Relaxed structures from a DFT study of Fe on Si's site in SiO2 (P3221)

They can include metastable forms and reference structures, such as a clean host or a free molecule. Learned potentials proposed many of the starting structures, and made any amorphous part.

A periodic cell (FeO48Si23, charge -1, net moment 5 μB), relaxed in DD-RSH-CAM:
72
Lattice="-4.9196 -8.521 0 -9.8392 0 0 0 0 -10.8317" pbc="T T T"
Si -13.434 -6.264 -10.828
Si -8.491 -6.266 -10.827
Si -6.131 -2.016 -10.792
O -11.995 -5.98 -10.223
O -9.601 -1.931 -10.218
O -7.09 -5.995 -10.115
O -4.72 -1.737 -10.109
O -2.267 -2.51 -9.79
O -9.545 -6.709 -9.739
O -4.629 -6.657 -9.681
O -7.168 -2.521 -9.702
Si -11.002 -6.565 -9.097
Si -6.037 -6.412 -8.982
Si -8.619 -2.377 -9.03
Si -3.635 -2.197 -9.041
O -11.499 -7.952 -8.599
O -9.093 -3.807 -8.473
O -6.511 -7.764 -8.292
O -4.112 -3.511 -8.289
O -3.419 -1.041 -7.977
O -10.926 -5.495 -7.898
O -5.94 -5.266 -7.877
O -8.676 -1.36 -7.854
Si -9.978 -4.382 -7.278
Si -5.059 -4.139 -7.165
Fe -7.64 -0.001 -7.221
Si -2.492 0.001 -7.221
O -13.597 -7.162 -6.592
O -10.858 -3.253 -6.568
O -8.336 -7.477 -6.465
O -6.006 -3.025 -6.545
O -9.034 -5.009 -6.152
O -1.593 -0.756 -6.151
O -4.175 -4.716 -5.969
O -6.582 -0.569 -5.839
Si -10.955 -2.108 -5.462
Si -8.555 -6.322 -5.401
Si -3.701 -6.146 -5.414
Si -6.082 -1.956 -5.344
O -9.547 -1.866 -4.763
O -12.088 -6.005 -4.744
O -7.187 -6.01 -4.651
O -4.624 -1.815 -4.703
O -9.639 -6.784 -4.333
O -2.168 -2.526 -4.329
O -4.682 -6.592 -4.226
O -7.074 -2.543 -4.218
Si -11.05 -6.505 -3.651
Si -6.103 -6.426 -3.562
Si -8.514 -2.256 -3.614
Si -3.569 -2.255 -3.615
O -11.538 -7.815 -2.895
O -6.524 -7.807 -2.893
O -9.015 -3.583 -2.897
O -4.086 -3.567 -2.877
O -10.864 -5.367 -2.551
O -8.456 -1.075 -2.539
O -3.416 -1.094 -2.528
O -6.013 -5.297 -2.443
Si -12.459 -8.52 -1.805
Si -9.955 -4.288 -1.83
Si -5.033 -4.231 -1.782
Si -2.518 0.001 -1.805
O -10.935 -3.222 -1.17
O -13.375 -7.442 -1.075
O -8.336 -7.426 -1.084
O -5.94 -3.149 -1.065
O -9.013 -4.956 -0.733
O -4.097 -4.936 -0.71
O -6.625 -0.706 -0.712
O -1.607 -0.713 -0.716
Si -11.023 -2.094 -0.048

A periodic cell (FeO48Si23, charge -2, net moment 4 μB), relaxed in DD-RSH-CAM:
72
Lattice="-4.9196 -8.521 0 -9.8392 0 0 0 0 -10.8317" pbc="T T T"
Si -13.417 -6.27 -10.805
Si -8.462 -6.251 -10.827
Si -6.154 -1.996 -10.742
O -9.581 -2.057 -10.31
O -11.97 -5.995 -10.226
O -7.055 -5.966 -10.121
O -4.725 -1.711 -10.099
O -2.281 -2.525 -9.826
O -9.507 -6.668 -9.732
O -7.184 -2.506 -9.653
O -4.612 -6.626 -9.65
Si -10.986 -6.644 -9.102
Si -6.019 -6.371 -8.957
Si -8.669 -2.396 -9.019
Si -3.631 -2.181 -9.048
O -11.43 -8.059 -8.706
O -9.107 -3.866 -8.498
O -6.508 -7.723 -8.287
O -4.106 -3.482 -8.278
O -3.374 -1.02 -8.006
O -10.929 -5.572 -7.885
O -5.949 -5.204 -7.874
O -8.878 -1.383 -7.89
Si -9.985 -4.438 -7.298
Fe -7.691 -0.001 -7.22
Si -2.451 0 -7.222
Si -5.066 -4.084 -7.145
O -13.799 -7.14 -6.554
O -10.867 -3.316 -6.57
O -6.01 -2.949 -6.557
O -8.29 -7.499 -6.437
O -9.026 -5.039 -6.164
O -1.59 -0.799 -6.157
O -4.188 -4.657 -5.945
O -6.51 -0.462 -5.733
Si -10.938 -2.15 -5.486
Si -8.549 -6.339 -5.393
Si -3.75 -6.127 -5.425
Si -6.065 -1.878 -5.34
O -12.103 -6.02 -4.793
O -9.53 -1.896 -4.794
O -4.585 -1.856 -4.711
O -7.199 -5.995 -4.616
O -9.643 -6.81 -4.343
O -2.133 -2.556 -4.321
O -7.049 -2.527 -4.215
O -4.661 -6.466 -4.134
Si -11.073 -6.525 -3.702
Si -3.54 -2.271 -3.616
Si -8.497 -2.249 -3.637
Si -6.105 -6.376 -3.524
O -11.559 -7.797 -2.88
O -6.493 -7.779 -2.875
O -9.009 -3.568 -2.907
O -4.08 -3.55 -2.831
O -10.853 -5.374 -2.612
O -8.475 -1.06 -2.564
O -3.382 -1.082 -2.551
O -6.061 -5.253 -2.391
Si -9.958 -4.303 -1.868
Si -12.479 -8.519 -1.806
Si -2.488 0 -1.806
Si -5.037 -4.216 -1.743
O -10.983 -3.266 -1.22
O -13.394 -7.455 -1.051
O -8.302 -7.438 -1.062
O -5.931 -3.141 -1.005
O -9.005 -4.973 -0.779
O -4.092 -4.95 -0.699
O -6.646 -0.723 -0.727
O -1.576 -0.741 -0.734
Si -11.026 -2.145 -0.086

A periodic cell (FeO48Si23, charge -3, net moment 3 μB), relaxed in DD-RSH-CAM:
72
Lattice="-4.9196 -8.521 0 -9.8392 0 0 0 0 -10.8317" pbc="T T T"
Si -3.649 -6.303 -10.802
Si -10.975 -1.981 -10.784
Si -8.639 -6.356 -10.747
Si -6.362 -1.881 -10.532
O -12.135 -6.092 -9.997
O -7.265 -6.099 -9.999
O -9.633 -1.695 -10.048
O -7.336 -3.065 -9.939
O -4.861 -1.689 -9.896
O -4.788 -6.734 -9.787
O -2.334 -2.392 -9.811
O -9.716 -6.857 -9.684
O -7.263 -0.892 -9.425
Si -6.108 -6.447 -8.964
Si -8.465 -2.28 -9.013
Si -3.68 -2.164 -8.989
Si -11.103 -6.633 -8.892
O -9.284 -3.783 -8.666
O -4.031 -3.541 -8.263
O -6.498 -7.791 -8.214
O -5.919 -5.272 -7.914
O -3.415 -1.05 -7.87
O -10.895 -5.529 -7.765
Fe -7.475 -0.069 -7.614
O -8.588 -1.732 -7.536
Si -9.938 -4.297 -7.347
Si -5.035 -4.155 -7.182
Si -2.485 -0.001 -7.138
O -13.425 -7.18 -6.714
O -10.881 -3.271 -6.552
O -5.959 -3.027 -6.581
O -8.284 -7.422 -6.405
O -8.912 -4.904 -6.251
O -1.591 -0.747 -6.064
O -4.205 -4.776 -5.982
O -6.328 -0.468 -6.038
Si -3.669 -6.222 -5.511
Si -10.947 -2.134 -5.452
Si -6.041 -1.863 -5.46
Si -8.504 -6.192 -5.423
O -12.12 -5.94 -4.743
O -9.588 -1.92 -4.685
O -4.611 -1.862 -4.708
O -7.156 -5.886 -4.63
O -9.619 -6.587 -4.363
O -4.699 -6.661 -4.326
O -2.168 -2.568 -4.335
O -7.068 -2.41 -4.324
Si -11.038 -6.352 -3.676
Si -6.044 -6.324 -3.565
Si -8.459 -2.19 -3.613
Si -3.549 -2.243 -3.615
O -11.467 -7.657 -2.886
O -6.545 -7.643 -2.821
O -8.856 -3.488 -2.757
O -3.983 -3.51 -2.774
O -10.85 -5.16 -2.626
O -3.355 -1.009 -2.616
O -8.422 -0.929 -2.642
O -5.886 -5.183 -2.469
Si -12.37 -8.466 -1.844
Si -7.438 -8.467 -1.797
Si -9.899 -4.204 -1.782
Si -4.983 -4.106 -1.671
O -13.309 -7.415 -1.089
O -10.816 -3.132 -1.058
O -8.427 -7.494 -1.02
O -5.797 -3.021 -0.936
O -6.516 -0.749 -0.895
O -9.124 -5.071 -0.705
O -4.05 -4.937 -0.658
O -1.581 -0.655 -0.735

A periodic cell (FeO48Si23, charge -3, net moment 5 μB), relaxed in DD-RSH-CAM with forces of up to 0.16 eV/Å left:
72
Lattice="-4.9196 -8.521 0 -9.8392 0 0 0 0 -10.8317" pbc="T T T"
Si -13.433 -6.275 -10.796
Si -1.147 -1.983 -10.789
Si -8.661 -6.348 -10.726
Si -6.359 -1.917 -10.548
O -9.646 -1.685 -10.056
O -7.241 -6.104 -10.047
O -12.085 -6.031 -10.021
O -7.36 -3.086 -9.971
O -4.876 -1.716 -9.876
O -4.748 -6.733 -9.793
O -2.341 -2.389 -9.812
O -9.707 -6.798 -9.634
O -7.266 -0.945 -9.416
Si -6.097 -6.467 -9.01
Si -8.447 -2.233 -9.034
Si -3.681 -2.174 -8.981
Si -11.144 -6.673 -8.815
O -9.233 -3.69 -8.593
O -6.498 -7.809 -8.255
O -4.023 -3.551 -8.251
O -5.913 -5.306 -7.937
O -3.416 -1.061 -7.858
O -10.918 -5.434 -7.782
O -8.593 -1.577 -7.564
Fe -7.439 -0.069 -7.58
Si -9.948 -4.263 -7.334
Si -7.406 -8.509 -7.159
Si -5.018 -4.213 -7.198
O -13.466 -7.337 -6.63
O -5.958 -3.115 -6.556
O -10.866 -3.216 -6.529
O -8.28 -7.398 -6.435
O -8.919 -4.877 -6.237
O -1.591 -0.702 -6.061
O -6.349 -0.572 -6.121
O -4.178 -4.866 -6.024
Si -3.68 -6.296 -5.487
Si -6.037 -1.939 -5.463
Si -8.504 -6.178 -5.44
Si -10.944 -2.083 -5.437
O -12.123 -6.007 -4.745
O -9.578 -1.869 -4.679
O -4.614 -1.859 -4.724
O -7.155 -5.883 -4.641
O -9.615 -6.597 -4.381
O -4.713 -6.681 -4.298
O -2.164 -2.523 -4.321
O -7.078 -2.42 -4.323
Si -11.023 -6.368 -3.674
Si -6.065 -6.323 -3.556
Si -8.465 -2.175 -3.601
Si -3.556 -2.224 -3.612
O -11.423 -7.678 -2.88
O -6.582 -7.626 -2.802
O -8.878 -3.473 -2.761
O -3.986 -3.501 -2.789
O -10.851 -5.158 -2.646
O -3.395 -0.987 -2.619
O -8.4 -0.914 -2.637
O -5.894 -5.166 -2.484
Si -12.348 -8.457 -1.83
Si -7.476 -8.457 -1.782
Si -9.908 -4.207 -1.781
Si -4.98 -4.107 -1.681
O -13.277 -7.391 -1.093
O -10.828 -3.139 -1.057
O -8.467 -7.502 -0.995
O -5.795 -3.017 -0.954
O -6.51 -0.756 -0.881
O -9.115 -5.068 -0.72
O -4.051 -4.93 -0.671
O -1.604 -0.667 -0.749

A periodic cell (FeO48Si23, charge -4, net moment 4 μB), relaxed in DD-RSH-CAM:
72
Lattice="-4.9196 -8.521 0 -9.8392 0 0 0 0 -10.8317" pbc="T T T"
Si -13.374 -6.279 -10.78
Si -10.986 -2.027 -10.786
Si -8.616 -6.334 -10.722
Si -6.348 -1.928 -10.572
O -7.163 -6.103 -10.1
O -12.002 -5.998 -10.068
O -9.624 -1.759 -10.102
O -7.282 -3.149 -9.967
O -4.854 -1.73 -9.899
O -2.33 -2.412 -9.786
O -4.682 -6.684 -9.745
O -9.631 -6.738 -9.598
O -7.303 -0.979 -9.545
Si -8.401 -2.279 -9.063
Si -6.055 -6.424 -9.002
Si -3.679 -2.166 -8.972
Si -11.115 -6.687 -8.805
O -9.22 -3.765 -8.671
O -6.489 -7.768 -8.263
O -4.024 -3.519 -8.201
O -5.929 -5.252 -7.932
O -3.401 -1.025 -7.882
O -10.931 -5.41 -7.785
O -8.537 -1.704 -7.59
Fe -7.44 -0.014 -7.606
Si -9.933 -4.251 -7.375
Si -7.393 -8.479 -7.173
Si -5.057 -4.152 -7.161
O -13.603 -7.258 -6.619
O -10.838 -3.189 -6.562
O -5.982 -3.022 -6.561
O -8.269 -7.375 -6.443
O -8.918 -4.86 -6.248
O -1.595 -0.688 -6.071
O -4.266 -4.795 -5.948
O -6.408 -0.472 -5.922
Si -3.747 -6.251 -5.471
Si -10.932 -2.069 -5.46
Si -8.526 -6.164 -5.448
Si -6.077 -1.877 -5.421
O -12.172 -5.956 -4.746
O -4.627 -1.878 -4.699
O -9.585 -1.839 -4.671
O -7.195 -5.887 -4.608
O -9.656 -6.588 -4.413
O -7.085 -2.468 -4.285
O -2.163 -2.518 -4.347
O -4.733 -6.649 -4.236
Si -11.067 -6.372 -3.707
Si -3.555 -2.26 -3.618
Si -8.476 -2.18 -3.596
Si -6.103 -6.332 -3.526
O -11.47 -7.678 -2.912
O -6.617 -7.655 -2.799
O -3.979 -3.563 -2.823
O -8.927 -3.481 -2.78
O -10.869 -5.189 -2.646
O -3.392 -1.049 -2.584
O -8.411 -0.942 -2.6
O -5.937 -5.192 -2.435
Si -12.333 -8.478 -1.826
Si -7.489 -8.493 -1.761
Si -9.928 -4.234 -1.79
Si -4.966 -4.14 -1.689
O -10.87 -3.185 -1.062
O -8.463 -7.525 -0.971
O -13.251 -7.43 -1.05
O -5.758 -3.029 -0.976
O -6.426 -0.776 -0.949
O -9.082 -5.083 -0.759
O -4.023 -4.96 -0.694
O -1.606 -0.699 -0.735

A periodic cell (FeO48Si23, charge +2, net moment 2 μB), relaxed in HSE06 with forces of up to 0.10 eV/Å left:
72
Lattice="-4.9196 -8.521 0 -9.8392 0 0 0 0 -10.8317" pbc="T T T"
Si -3.632 -6.254 -10.821
O -9.523 -1.869 -10.292
O -11.991 -6.001 -10.228
O -7.042 -6.012 -10.19
O -4.619 -1.706 -10.202
O -9.509 -6.714 -9.678
O -7.043 -2.541 -9.7
O -2.158 -2.49 -9.684
O -4.574 -6.767 -9.606
Si -8.546 -2.482 -9.201
Si -10.974 -6.476 -9.09
Si -3.615 -2.226 -9.052
Si -6.058 -6.514 -9.016
O -11.513 -7.915 -8.47
O -6.57 -7.891 -8.364
O -9.027 -3.762 -8.387
O -4.151 -3.61 -8.424
O -8.701 -1.315 -7.976
O -10.962 -5.442 -7.852
O -3.545 -1.131 -7.872
O -5.986 -5.393 -7.843
Si -5.068 -4.219 -7.267
Fe -12.54 -8.513 -7.232
Si -10.012 -4.316 -7.198
Si -2.597 -0.004 -7.224
O -8.467 -7.404 -6.568
O -10.904 -3.124 -6.608
O -6.019 -3.075 -6.604
O -13.61 -7.258 -6.447
O -1.659 -0.636 -6.07
O -9.08 -4.911 -6.039
O -4.11 -4.731 -6.048
O -6.569 -0.631 -5.833
Si -8.545 -6.292 -5.409
Si -10.97 -2.013 -5.435
Si -3.627 -6.039 -5.284
Si -5.97 -2.126 -5.323
O -11.969 -5.977 -4.766
O -7.093 -6.012 -4.768
O -9.485 -1.746 -4.843
O -4.527 -1.86 -4.745
O -9.55 -6.817 -4.261
O -4.625 -6.664 -4.208
O -7.083 -2.455 -4.231
O -2.071 -2.531 -4.232
Si -10.979 -6.54 -3.587
Si -6.129 -6.487 -3.575
Si -3.511 -2.312 -3.555
Si -8.58 -2.239 -3.599
O -11.576 -7.907 -2.99
O -6.581 -7.893 -2.965
O -9.079 -3.634 -2.996
O -4.059 -3.698 -2.944
O -10.892 -5.443 -2.422
O -6.029 -5.353 -2.445
O -3.5 -1.163 -2.434
O -8.512 -1.126 -2.448
Si -12.495 -8.503 -1.801
Si -7.513 -8.514 -1.8
Si -9.981 -4.27 -1.812
Si -5.055 -4.247 -1.788
O -13.427 -7.357 -1.164
O -8.446 -7.365 -1.169
O -10.964 -3.149 -1.198
O -5.969 -3.051 -1.223
O -4.191 -4.872 -0.587
O -9.015 -4.844 -0.647
O -6.65 -0.598 -0.63
O -1.649 -0.609 -0.646
Si -1.199 -2.025 -0.053
Si -8.494 -6.239 -0.018
Si -6.053 -1.967 -0.04

A periodic cell (FeO48Si23, charge +1, net moment 3 μB), relaxed in HSE06 with forces of up to 0.10 eV/Å left:
72
Lattice="-4.9196 -8.521 0 -9.8392 0 0 0 0 -10.8317" pbc="T T T"
Si -3.645 -6.26 -10.83
O -12.026 -6.028 -10.17
O -7.084 -6.006 -10.157
O -9.53 -1.811 -10.175
O -4.628 -1.744 -10.207
O -9.55 -6.756 -9.675
O -7.056 -2.587 -9.715
O -2.164 -2.488 -9.673
O -4.622 -6.758 -9.647
Si -8.519 -2.428 -9.099
Si -10.993 -6.492 -9.045
Si -6.076 -6.501 -9.003
Si -3.622 -2.236 -9.047
O -11.501 -7.995 -8.473
O -6.587 -7.879 -8.355
O -9.069 -3.772 -8.425
O -4.141 -3.616 -8.397
O -3.564 -1.116 -7.889
O -10.953 -5.474 -7.809
O -5.987 -5.383 -7.837
O -8.413 -1.336 -7.849
Si -7.537 -8.52 -7.221
Si -9.996 -4.312 -7.208
Si -5.077 -4.207 -7.236
Fe -7.578 -0.004 -7.223
O -8.484 -7.402 -6.558
O -13.335 -7.191 -6.599
O -10.902 -3.132 -6.608
O -6.029 -3.043 -6.628
O -1.671 -0.64 -6.085
O -9.062 -4.903 -6.045
O -4.15 -4.752 -6.021
O -6.591 -0.526 -5.961
Si -8.543 -6.284 -5.398
Si -10.995 -2.018 -5.44
Si -6.069 -2.027 -5.392
Si -3.601 -6.097 -5.349
O -7.084 -6.033 -4.771
O -9.541 -1.761 -4.794
O -4.627 -1.763 -4.761
O -11.978 -5.943 -4.732
O -4.613 -6.715 -4.273
O -7.104 -2.487 -4.267
O -2.162 -2.518 -4.287
O -9.548 -6.779 -4.238
Si -10.989 -6.518 -3.578
Si -6.077 -6.51 -3.61
Si -8.565 -2.258 -3.609
Si -3.595 -2.261 -3.607
O -11.555 -7.899 -2.977
O -6.562 -7.896 -2.961
O -9.073 -3.643 -2.974
O -4.104 -3.65 -2.974
O -6.002 -5.384 -2.463
O -8.489 -1.14 -2.453
O -3.512 -1.135 -2.461
O -10.908 -5.43 -2.398
Si -12.477 -8.52 -1.804
Si -9.979 -4.266 -1.793
Si -5.058 -4.254 -1.819
Si -2.578 0.001 -1.804
O -13.405 -7.375 -1.157
O -10.924 -3.135 -1.153
O -5.987 -3.089 -1.22
O -8.436 -7.387 -1.147
O -9.031 -4.874 -0.635
O -4.157 -4.877 -0.633
O -6.637 -0.623 -0.633
O -1.641 -0.623 -0.648
Si -8.519 -6.261 -0.001
Si -10.996 -2.011 -0.004
Si -6.07 -2.005 -0.036

A periodic cell (FeO48Si23, net moment 4 μB), relaxed in HSE06 with forces of up to 0.25 eV/Å left:
72
Lattice="-4.9196 -8.521 0 -9.8392 0 0 0 0 -10.8317" pbc="T T T"
Si -8.508 -6.259 -10.814
O -11.98 -5.949 -10.264
O -9.535 -1.843 -10.182
O -4.64 -1.732 -10.19
O -7.068 -6.002 -10.143
O -9.541 -6.766 -9.684
O -4.592 -6.693 -9.651
O -7.07 -2.596 -9.727
O -2.182 -2.505 -9.685
Si -11.026 -6.532 -9.1
Si -8.521 -2.417 -9.066
Si -6.042 -6.47 -8.99
Si -3.628 -2.23 -9.037
O -11.61 -7.962 -8.619
O -9.064 -3.804 -8.456
O -6.538 -7.862 -8.353
O -4.16 -3.586 -8.361
O -10.963 -5.484 -7.868
O -3.516 -1.1 -7.897
O -5.98 -5.36 -7.817
O -8.426 -1.401 -7.807
Si -10.006 -4.343 -7.254
Fe -12.526 -8.509 -7.224
Si -7.482 -8.518 -7.225
Si -5.091 -4.173 -7.185
O -8.435 -7.413 -6.553
O -13.342 -7.1 -6.64
O -10.898 -3.156 -6.629
O -6.053 -3.029 -6.583
O -9.086 -4.935 -6.072
O -1.62 -0.654 -6.095
O -4.163 -4.707 -5.971
O -6.721 -0.571 -5.815
Si -10.965 -2.046 -5.456
Si -8.549 -6.294 -5.403
Si -3.6 -6.093 -5.375
Si -6.121 -1.993 -5.341
O -7.103 -6.028 -4.753
O -9.517 -1.827 -4.79
O -4.639 -1.755 -4.754
O -11.992 -5.908 -4.708
O -9.564 -6.796 -4.255
O -4.613 -6.692 -4.269
O -2.159 -2.51 -4.308
O -7.069 -2.595 -4.181
Si -11.003 -6.524 -3.587
Si -6.07 -6.498 -3.611
Si -8.54 -2.296 -3.595
Si -3.596 -2.252 -3.63
O -11.565 -7.897 -2.972
O -6.543 -7.89 -2.958
O -4.101 -3.637 -2.984
O -9.077 -3.663 -2.944
O -6.01 -5.373 -2.459
O -8.499 -1.145 -2.463
O -3.491 -1.131 -2.471
O -10.89 -5.459 -2.385
Si -7.481 -8.518 -1.805
Si -9.984 -4.286 -1.772
Si -5.057 -4.239 -1.835
Si -7.571 -0.004 -1.808
O -10.945 -3.152 -1.157
O -5.974 -3.079 -1.213
O -13.418 -7.385 -1.149
O -8.403 -7.372 -1.149
O -4.142 -4.863 -0.669
O -6.636 -0.629 -0.652
O -9.026 -4.872 -0.615
O -1.64 -0.638 -0.646
Si -3.614 -6.233 -0.018
Si -10.996 -2.031 -0.002
Si -6.08 -2 -0.024

A periodic cell (FeO48Si23, charge +1, net moment 3 μB), relaxed in DD-RSH-CAM:
72
Lattice="-4.9196 -8.521 0 -9.8392 0 0 0 0 -10.8317" pbc="T T T"
O -12.062 -6.062 -10.168
O -9.599 -1.903 -10.201
O -7.061 -5.984 -10.132
O -4.73 -1.746 -10.124
O -9.518 -6.661 -9.768
O -2.254 -2.485 -9.764
O -4.636 -6.749 -9.652
O -7.154 -2.563 -9.746
Si -10.924 -6.392 -9.145
Si -8.597 -2.43 -9.086
Si -3.644 -2.2 -9.053
Si -6.056 -6.449 -8.982
O -11.41 -7.923 -8.585
O -9.089 -3.823 -8.474
O -6.57 -7.785 -8.294
O -4.1 -3.538 -8.321
O -3.512 -1.044 -7.961
O -10.905 -5.488 -7.855
O -5.918 -5.311 -7.871
O -8.578 -1.403 -7.885
Si -7.485 -8.52 -7.222
Si -9.95 -4.344 -7.236
Si -5.029 -4.177 -7.207
Fe -7.78 0 -7.222
O -13.501 -7.12 -6.557
O -10.838 -3.207 -6.575
O -5.984 -3.032 -6.588
O -8.431 -7.473 -6.483
O -9.024 -4.982 -6.119
O -1.653 -0.735 -6.149
O -4.168 -4.7 -5.968
O -6.496 -0.597 -5.853
Si -10.977 -2.071 -5.462
Si -8.565 -6.32 -5.389
Si -3.678 -6.093 -5.356
Si -6.005 -2.129 -5.298
O -9.558 -1.771 -4.79
O -12.074 -5.964 -4.696
O -7.174 -6.036 -4.679
O -4.6 -1.856 -4.674
O -9.649 -6.777 -4.318
O -7.144 -2.461 -4.277
O -2.144 -2.538 -4.313
O -4.681 -6.618 -4.241
Si -11.041 -6.494 -3.602
Si -6.107 -6.455 -3.572
Si -3.523 -2.292 -3.565
Si -8.588 -2.225 -3.611
O -9.076 -3.58 -2.96
O -11.557 -7.844 -2.929
O -6.529 -7.838 -2.914
O -4.051 -3.626 -2.88
O -10.859 -5.404 -2.461
O -6.01 -5.315 -2.462
O -8.466 -1.091 -2.51
O -3.42 -1.122 -2.493
Si -9.956 -4.269 -1.822
Si -5.037 -4.252 -1.789
Si -7.545 0 -1.805
Si -2.52 0 -1.805
O -5.938 -3.114 -1.152
O -13.386 -7.428 -1.103
O -8.341 -7.4 -1.118
O -10.927 -3.205 -1.149
O -8.97 -4.896 -0.733
O -4.157 -4.941 -0.652
O -6.644 -0.678 -0.677
O -1.61 -0.683 -0.695
Si -3.668 -6.295 0
Si -8.442 -6.228 -0.047
Si -11.026 -2.066 -0.038
Si -6.122 -2.028 -0.008

A periodic cell (FeO48Si23, net moment 4 μB), relaxed in DD-RSH-CAM with forces of up to 0.21 eV/Å left:
72
Lattice="-4.9196 -8.521 0 -9.8392 0 0 0 0 -10.8317" pbc="T T T"
Si -6.104 -1.981 -10.826
O -11.987 -5.991 -10.263
O -9.638 -1.93 -10.221
O -7.036 -6.028 -10.147
O -4.715 -1.71 -10.112
O -2.278 -2.525 -9.774
O -4.586 -6.731 -9.661
O -9.506 -6.628 -9.727
O -7.154 -2.485 -9.713
Si -10.977 -6.51 -9.134
Si -8.615 -2.436 -9.147
Si -6.007 -6.451 -8.993
Si -3.646 -2.188 -9.029
O -11.446 -7.903 -8.589
O -6.487 -7.792 -8.286
O -9.025 -3.7 -8.322
O -4.147 -3.489 -8.277
O -10.929 -5.413 -7.956
O -8.718 -1.237 -7.964
O -3.422 -1.035 -7.969
O -5.923 -5.294 -7.904
Si -7.413 -8.518 -7.214
Fe -12.427 -8.409 -7.169
Si -10.004 -4.361 -7.221
Si -5.077 -4.161 -7.171
O -13.557 -7.157 -6.573
O -8.344 -7.47 -6.476
O -10.886 -3.23 -6.54
O -6.078 -3.092 -6.541
O -9.084 -5.027 -6.117
O -1.591 -0.743 -6.134
O -4.183 -4.719 -5.973
O -6.574 -0.649 -5.85
Si -8.563 -6.339 -5.386
Si -3.699 -6.128 -5.388
Si -10.956 -2.084 -5.427
Si -6.081 -2.038 -5.328
O -9.503 -1.852 -4.81
O -12.082 -5.991 -4.733
O -4.603 -1.923 -4.746
O -7.195 -6.007 -4.649
O -9.646 -6.825 -4.329
O -2.126 -2.494 -4.263
O -4.688 -6.605 -4.23
O -7.067 -2.563 -4.177
Si -11.05 -6.532 -3.642
Si -6.108 -6.418 -3.561
Si -8.524 -2.269 -3.614
Si -3.562 -2.263 -3.603
O -11.578 -7.859 -2.946
O -6.531 -7.791 -2.877
O -9.084 -3.596 -2.946
O -4.036 -3.566 -2.823
O -3.478 -1.049 -2.569
O -10.846 -5.442 -2.498
O -6.005 -5.271 -2.464
O -8.482 -1.113 -2.512
Si -7.472 -8.516 -1.824
Si -9.952 -4.318 -1.831
Si -5.032 -4.225 -1.77
Si -7.566 -0.005 -1.825
O -13.393 -7.427 -1.113
O -8.366 -7.434 -1.08
O -10.941 -3.275 -1.143
O -5.946 -3.12 -1.085
O -8.946 -4.922 -0.743
O -4.158 -4.94 -0.652
O -6.645 -0.674 -0.705
O -1.647 -0.75 -0.749
Si -1.238 -2.119 -0.069
Si -13.442 -6.278 -0.006
Si -8.453 -6.255 -0.013
